DFT results

We ran DFT (PBEsol) on the (11-20) surface of TiMoC (space group P3m1) (4.5 Å film) and found that its work function φ is 3.60 eV.
When Si3Ge3N8 (space group C2) is calculated with DFT (r2SCAN), the E_form is -0.64 eV atom⁻¹.
We ran DFT (PBEsol) on the neutral point defect Sb_Fe in Ni6FeSb (space group P4/mmm) (calculated in a cell of 32 atoms) and found that its average outward breathing displacement of the defect's nearest neighbours is 0.069 angstrom and its largest displacement of a host atom is 0.078 angstrom.
We ran optB88-vdW on the point defect As_S (site 3 of 3) in WNbS3Se (space group P3m1) (x_As = 8.33%) (remark: doubtful) and found that its average DOS within approximately ±0.4 eV of the Fermi level is 0.499 states/eV per atom.
We ran DFT (PBE) on In2Cu2STe2Se (space group P1) and found that its E_form is -0.36 eV atom⁻¹.
When 6H-ZnS (space group P63mc) is calculated with DFT (PBE), the E_form is -0.80 eV atom⁻¹. As measured, ZnS (phase not stated) has a formation enthalpy of -205.98 kJ/mol (298.15 K).
When the (110) surface plane of SnKCsCl6 (space group F-43m) (14.9 Å thick layer) is calculated with PBE+D3(BJ), the ionization potential is 7.29 eV.
When the (100) surface plane of HZO (space group I-4m2) (8.0 Å thick layer) is calculated with DFT (PBE), the calculated direct band gap is 4.363 eV.
When In5AlN6 (space group P-4m2) is calculated with DFT (PBEsol), the lattice parameter a is 3.449 angstrom, the cell length c is 14.68 angstrom, the ρ is 6.516 g/cm^3, the mean nearest-neighbor separation is 2.099 angstrom and the mean interatomic distance between aluminum and its 4 nearest neighbouring atoms is 1.949 angstrom.
When β-tungsten diphosphide is calculated with DFT (PBE), the atomic volume is 14.9 A^3/atom. Measurements on it find a volume of 14.64 Å³/atom (diffraction).
We ran DFT (PBE) on the (001) surface plane of B27 iron monoboride (4.0 Å thick layer) and found that its mean nearest-neighbor separation is 1.871 angstrom, its z_max − z_min of the slab's atomic positions is 2.856 angstrom and its separation of the closest pair of atoms is 1.674 angstrom.
When the (100) surface of Ga3P2As (space group I-4m2) (7.8 Å film) is calculated with HSE06@PBE, the calculated VBM–CBM gap is 1.76 eV.